Simulation summary

## ZnAu₃Y₄ (space group P4/mmm), ε_biax = -3% in the (001) plane, all other strains zero
r2SCAN+SOC results
density of states within about 0.2 eV of the Fermi level: 0.550 states/eV per atom
energy relative to the unstrained cell: 26.81 meV/atom
mean in-plane stress, positive in tension: -6.741 GPa

## GaHgMn₂ (space group P4/mmm)
PET-OMat-S (machine-learned potential) results
volume: 16 Å³/atom

## BaCs₂ClI₃ (space group Immm)
PBEsol results
remark: without LO-TO splitting
highest zone-center phonon frequency: 224 cm-1

## Mo₅Hf (space group Cmmm)
PET-OMat-S (machine-learned potential) results
bulk modulus: 216 GPa

## D019 Co₃W, +2.4% biaxial strain parallel to (0001)
PET-OMat-S (machine-learned potential) results
volume: 12 Å³/atom
experiment: unstrained Co3W (P63/mmc): volume = 11.69 Å³/atom (diffraction)

## ZrNb2CrC4 (space group R3m)
PBEsol+DMFT results
largest lasting moment of a d shell in the paramagnet: 1.606 μB
largest instantaneous moment of a d shell: 2.393 μB

## NiCo₅Fe₂ (space group I4/mmm)
r2SCAN results
lowest optical phonon at the zone centre (negative if imaginary): 132.2 cm⁻¹

## AgLuSi (space group P6̄2m), under +1.12% shear between [11̄00] and [112̄0]
r2SCAN results
mean distance to the nearest neighbour: 2.720 Å
shortest distance from Ag to its first shell of neighbours: 2.620 Å
longest distance from Ag to its first shell of neighbours: 3.267 Å

## HgMgTe₂ (space group Aem2)
SevenNet-0 (machine-learned potential) results
bulk modulus: 35 GPa

## WNbNaO₆ (space group P4̄2₁m)
evGW0@r2SCAN results
theoretical band gap: 4.2 eV

## Ta₃ZrBe₈ (space group Fmmm)
SCAN+rVV10 results
density of states within about 0.4 eV of the Fermi level: 0.350 states/eV per atom

## Ta₅Nb₂ (space group I4/mmm)
PBEsol results
density of states within about 0.2 eV of the Fermi level: 1.340 states/eV per atom

## Ca₆SO₂I₆ (space group P3̄1m)
HSE06+D3(BJ) results
elastic constant C13: 11.90 GPa
elastic constant C33: 47.29 GPa
elastic constant C44: 10.41 GPa
Poisson's ratio (Hill average): 0.289

## Ce₂N₂Cl₅ (space group Cmmm)
PBEsol results
volume: 26 Å³/atom

## CrIr (space group P4/mmm)
HSE06 results
density of states within about 0.2 eV of the Fermi level: 0.428 states/eV per atom
mean Fermi velocity: 7.897 10⁵ m/s

## Ga₂Au₃Sr (space group P6/mmm)
PBEsol results
bulk modulus: 90 GPa